Calculated properties

When Mg4CdO5 (I-4m2) ((001) biaxial strain, ε = -1.6%) is calculated with B3LYP, the computed energy gap is 3.75 eV. We ran PBE+D3(BJ) on Zn3MgTe4 (Cm) and found that its harmonic average of the effective mass of holes over crystal directions is 0.262 mₑ. We ran GGA-PBEsol on GePb5 (I-4m2) (under 1 GPa) and found that its lattice parameter a is 4.666 Å, its lattice parameter c is 20.27 Å, its theoretical density is 8.342 g/cm³ and its mean nearest-neighbour distance is 2.851 Å. When SnPbO3 (Fd-3m) is measured, the volume is 15.39 Å³/atom (diffraction). When SnPbO3 (P4/mbm) is calculated with MACE-MPA-0 (machine-learned potential), the atomic volume is 14.0 Å3/atom. When 14H-SiC ((0001) biaxial strain, ε = -0.8%) is calculated with Tersoff (force field), the strain-induced change in total energy is 2.502 meV atom⁻¹ and the ⟨σ∥⟩ (tension positive) is -5.041 GPa. As measured, Ga0.75Al0.25As (alloy, F-43m) has a band gap of 1.81 eV (film, 300 K, direct, reflectivity). We ran SCAN on Ga3AlAs4 (Pm) (+4.5% shear strain between [001] and [100]) and found that its computed energy gap is 0.58 eV. When half-Heusler FeTaSb ((001) biaxial strain, ε = -1%) is calculated with GGA-PBEsol (remark: without LO-TO splitting), the highest phonon wavenumber at q = 0 (without LO–TO splitting) is 285 cm-1. When Ru7Ir3 (P3m1) (+3.38% shear strain between [11-20] and [1-100]) is calculated with GGA-PBEsol, the DOS within ~0.2 eV of EF is 0.807 states/eV per atom, the strain-induced change in total energy is 11.07 meV atom⁻¹ and the τ_shear is 7.600 GPa. When CoSn (Pm-3m) is calculated with GGA-PBEsol, the DOS within ~0.2 eV of EF is 1.004 states/eV per atom, the average band velocity magnitude at EF is 2.379 10⁵ m/s, the spin polarization ratio near the Fermi energy is -61.46 %, the VRH shear modulus G is 17.60 GPa, the VRH Young's modulus is 50.64 GPa and the elastic stiffness coefficient c11 is 151.8 GPa. When B1 YTe is calculated with r²SCAN, the elastic stiffness coefficient c44 is 10.39 GPa. We ran HSE06@PBE on AlGaInN3 (Cmc2_1) ((010) biaxial strain, ε = +1%) and found that its computed energy gap is 2.53 eV. We ran GGA-PBE on InCd (P-6m2) (remark: doubtful) and found that its average band velocity magnitude at EF is 12.66 10⁵ m/s. When NiCo3Ir2 (C2/m) (ε_[001] = +2.4%, uniaxial) is calculated with DFT-LDA, the DOS within ~0.2 eV of EF is 1.427 states/eV per atom, the spin polarization ratio near the Fermi energy is -10.11 % and the highest spin moment of any atom is 1.454 Bohr magnetons. We ran GGA-PBEsol on In3AlP4 (R3m) (+1% biaxial strain in the (0001) plane) (remark: without LO-TO splitting) and found that its highest phonon wavenumber at q = 0 (without LO–TO splitting) is 426 cm-1. We ran r2SCAN+rVV10 on HfSSe (C2/m) (+3.6% [010]/[100] shear strain) and found that its strain-induced change in total energy is 1.636 meV atom⁻¹ and its τ_shear is 0.615 GPa. We ran GGA-PBEsol on PtAgMg2 (Fm-3m) (under 8 GPa) (remark: without LO-TO splitting) and found that its highest phonon wavenumber at q = 0 (without LO–TO splitting) is 318 cm-1.